When orthorhombic ScAuTe3 (space group Cmc21) is calculated with r2SCAN+D3(BJ), the volume is 27.5 Å³ per atom.

When tetragonal In2GaAlAs4 (space group I-4) is calculated with DFT (LDA), the volume is 24.7 Å³ per atom.

We ran DFT (LDA) on YAgO2 (space group P63/mmc) (at 16 GPa) and found that its volume is 14.0 Å³ per atom.

We ran r2SCAN+D3(BJ) on rhombohedral ScSiSe3 (space group R-3) and found that its volume is 24.2 Å³ per atom.

When tetragonal NiPt5Fe2 (space group I4/mmm) (-3.6% biaxial strain in the (001) plane) is calculated with EAM (force field), the volume is 13.0 Å³ per atom.

When rhombohedral GaSF (space group R3m) (at 8 GPa) is calculated with BEEF-vdW, the volume is 17.3 Å³ per atom.

When monoclinic InPbI2Br (space group Cm) is calculated with BLYP, the volume is 47.3 Å³ per atom.

We ran DFT-PBEsol on hexagonal ScTe (scandium monotelluride) (space group P63/mmc) and found that its volume is 24.3 Å³ per atom. In the lab, it shows a volume of 24.71 Å³/atom (293 K, diffraction).